Calculated properties

compound; symmetry; case; method; remark; result; experimental value
SnBiSbTe4; -; ultrathin sheet; GLLB-SC; -; computed lowest direct band-gap energy E_dir 1.260 eV; -
MgH2MoO5; P-1; -1% strain applied along the [001] axis; PBE0@PBE; -; computed lowest direct band-gap energy E_dir 6.708 eV; -
BaHf2O5; C2/m; +1.5% strain applied along the [010] axis; HSE06@PBE; -; computed lowest direct band-gap energy E_dir 5.524 eV; -
Cd6S3Se2Te; P31m; [1-100] axis strained by +3%, remaining dimensions unchanged; DFT (PBE); -; computed lowest direct band-gap energy E_dir 0.426 eV; -
PbSnTe2; R-3m; -; HSE06 hybrid DFT; -; computed lowest direct band-gap energy E_dir 0.742 eV; -
Ba3SrMo4O16; P1; +1.5% (010) biaxial strain; AM05; -; computed lowest direct band-gap energy E_dir 3.888 eV; -
perovskite YCrO3; -; ferromagnetic (110) sheets with alternating magnetization; HSE06 hybrid DFT; -; "computed lowest direct band-gap energy E_dir 4.437 eV; highest spin magnetic moment among all atomic sites 2.842 μ_B"; YCrO3 (Pnma): ordered moment 2.45 μB (for Cr, at 12 K, by neutron diffraction, on a powder)
Al5BN3P3; Cm; with the lattice vectors of Ga5BN3P3; DFT (PBE); doubtful: the gap is so narrow that the bands may be crossed or inverted; computed lowest direct band-gap energy E_dir 0.293 eV; -
Al2AsSb; R3m; with the lattice vectors of Ga2AsSb; TPSS; -; computed lowest direct band-gap energy E_dir 0.916 eV; -
InAlPSb; Pmm2; -; PBE0; -; computed lowest direct band-gap energy E_dir 1.416 eV; -
TiSi2C3; P63mc; -; HSE03; -; computed lowest direct band-gap energy E_dir 1.761 eV; -
Cu4ScGa3O8; P-3m1; -; LAK; -; computed lowest direct band-gap energy E_dir 2.258 eV; -